crystal & space group & system & theory & remark & result & experiment \\
\hline
WSSe & P-6m2 & - & PBE+D3(BJ) & - & calculated density 8.780 g/cm³; ⟨d_NN⟩ 2.473 Å; unit-cell parameter a 3.214 Å; lattice parameter c 12.46 Å; W-site bond length averaged over the 6 nearest neighbours 2.473 Å & - \\
ZrSnSe4 & - & ultrathin sheet & WC & - & vacuum work function 5.8 eV & - \\
CSi5 & I-4m2 & applied [100]–[001] shear of +2.25% & MEAM (force field) & - & E(ε) − E(0) 2.172 meV/atom; shearing stress 1.845 GPa & - \\
K3ClI2 & P-3m1 & (11-20) plane strained biaxially by +2.4%, remaining dimensions unchanged & MACE-MPA-0 (machine-learned potential) & - & E(ε) − E(0) 4.132 meV/atom; avg. in-plane stress (+ = tension) 0.636 GPa & - \\
3C-SiC & - & +2% equibiaxial strain in (111) & PBE & - & calculated minimum vertical band gap 4.356 eV & unstrained SiC (3C, F-43m): smallest direct gap = 6.0 eV (298 K) \\
α-NaCoO2 & - & +3% [1-100] uniaxial strain & HSE06 & - & calculated minimum vertical band gap 4.206 eV & - \\
HfNiSi & F-43m & - & HSE06 & - & calculated minimum vertical band gap 1.594 eV & - \\
Co2Au2In3Al3 & Pm & -1.2% equibiaxial strain in (001) & MACE-MPA-0 (machine-learned potential) & - & E(ε) − E(0) 2.637 meV/atom; avg. in-plane stress (+ = tension) -1.976 GPa & - \\
BaCd2P2 & P-3m1 & -1.6% equibiaxial strain in (0001) & HSE06@PBE & - & calculated minimum vertical band gap 1.400 eV & unstrained BaCd2P2 (P-3m1): band gap = 1.46 eV (powder, photoluminescence) \\
Sc2GaAl2Sb5 & Cm & Cm chemical order, 50% hetero-pairs & PBEsol & - & harmonic average of the effective mass of holes over crystal directions 0.375 m_e; energy relative to the ordered Imm2 structure 2.725 meV/atom & - \\
K2S3 & Cmc21 & -1.5% equibiaxial strain in (001) & r2SCAN+D3(BJ)-ATM & - & lowest q = 0 optical phonon frequency ν_opt (minus sign if imaginary) 63.49 cm-1 & - \\
Al3NP2 & P3m1 & - & revPBE & doubtful: it includes the strain energy of another functional's geometry & formation energy from the elements -0.5 eV/atom & - \\
beta-Si3N4 & - & - & PBEsol+D3(BJ) & doubtful: it includes the strain energy of another functional's geometry & formation energy from the elements -1.3 eV/atom & formation enthalpy = -828 kJ/mol (powder, 298.15 K, fluorine combustion calorimetry) \\
LiHgC12 & P6/mmm & - & PBEsol & doubtful: it relaxed to a cell whose proportions differ from the given one's by over 8% & average volume per atom 12 A^3/atom & - \\
LaLuO3 & C2/m & +1% [100] uniaxial strain & PBEsol & - & average volume per atom 14 A^3/atom & - \\
CsRbTeI6 & F-43m & uniaxial [001] strain of +4.5%, laterally clamped & LDA & doubtful & harmonic average of the effective mass of holes over crystal directions 0.696 m_e & - \\
Be3Ga & P-6m2 & - & LDA+SOC & doubtful & Fermi velocity averaged over the Fermi surface 11.74 10⁵ m/s & - \\
B2 MgAg & Pm-3m & +1.5% biaxial strain in the (111) plane & PBEsol & - & lowest q = 0 optical phonon frequency ν_opt (minus sign if imaginary) 193.6 cm-1 & - \\
RbCOF3 & P21/c & - & PBEsol & - & G_VRH 5.54 GPa; E_Hill 14.77 GPa; ν_H 0.333; polycrystalline longitudinal sound velocity 2.724 km s⁻¹; polycrystalline transverse sound velocity 1.362 km s⁻¹ & - \\
BaPbZr2O6 & Pmm2 & - & PBEsol & without LO-TO splitting & highest optical phonon frequency at Γ 708 cm-1 & - \\
TiV2NbO8 & Cmm2 & - & PBEsol & - & formation energy from the elements -2.7 eV/atom & - \\
In2TeSe & - & sheet & PBEsol & - & electron band mass 0.17 m_e & - \\
W2TiReS8 & P3m1 & - & PBE+D3(BJ) & - & average volume per atom 17 A^3/atom & - \\
W2MoSi6 & C222 & under 4 GPa pressure & PBEsol & - & calculated band gap 0.0 eV & - \\
YZr4Ni5Sn5 & R3m & - & PBE & - & average volume per atom 20 A^3/atom & - \\
TlGaTe2 & P-6m2 & - & PBE+D3(BJ) & - & calculated density 6.646 g/cm³; ⟨d_NN⟩ 2.738 Å; unit-cell parameter a 4.240 Å; lattice parameter c 16.99 Å; Tl-site bond length averaged over the 4 nearest neighbours 2.889 Å & - \\
W2GeSi3 & Amm2 & +1.5% equibiaxial strain in (100) & PBE & - & average volume per atom 14 A^3/atom & - \\
InBi & P4/nmm & - & PBE+D3(BJ) & - & average DOS within approximately ±0.4 eV of the Fermi level 0.342 states/eV per atom & - \\
M'-type YTaO4 & - & -0.8% equibiaxial strain in (001) & PBE & - & average volume per atom 12 A^3/atom & unstrained YTaO4 (P2/c): volume = 12.21 Å³/atom (diffraction) \\
Au2CuSn & P3m1 & - & PBEsol & - & calculated band gap 0.0 eV & - \\
Mg2Cd2HgS5 & R3m & - & PBEsol & - & unit-cell parameter a 4.087 Å; lattice parameter c 49.81 Å; calculated density 4.385 g/cm³; ⟨d_NN⟩ 2.485 Å; minimum first-shell distance around S 2.443 Å; longest S bond length in the first coordination shell 2.539 Å & - \\
NbRu & Cmmm & - & PBE+SOC & - & average volume per atom 16 A^3/atom & NbRu (P4/mmm): volume = 15.88 Å³/atom (diffraction) \\